1. orthorhombic SnTiSr2O6 [Pmm2]: rigid-ion Morse (force field) (remark: doubtful) volume 12.8 Å³/atom
2. tetragonal PbSnGe2 [P-4m2], -3% uniaxial strain along [001]: GGA-PBEsol (remark: doubtful: the k-mesh, or the interpolation on it, may be too coarse) density of states at the Fermi level 0.114 states/eV per atom
3. MnPtNi6 [P4/mmm]: GGA-PBE magnetic moment 0.92 μB/atom
4. LiZnP [F-43m]: B3PW91 calculated smallest direct gap 2.632 eV
5. tetragonal magnesium niobate [P-421m]: HSE06@PBE calculated smallest direct gap 4.559 eV [lab value: MgNb2O6 (Pbcn): optical gap = 4.2 eV (single crystal, 15 K, optical absorption edge)]
6. monoclinic Ni3RuGe2Si2 [Pm], -2% biaxial strain in the (001) plane: GGA-PBEsol density of states within about 0.2 eV of the Fermi level 0.239 states/eV per atom, energy relative to the unstrained cell 9.927 meV/atom, mean in-plane stress, positive in tension -6.198 GPa
7. tetragonal Al3Co [P4/mmm], +1.2% uniaxial strain along [100]: WC density of states within about 0.2 eV of the Fermi level 0.470 states/eV per atom, mean Fermi velocity 5.628 10⁵ m/s
8. FeYAsS [P4/nmm], spins alternating (100) planes: GGA-PBE calculated band gap 0.00 eV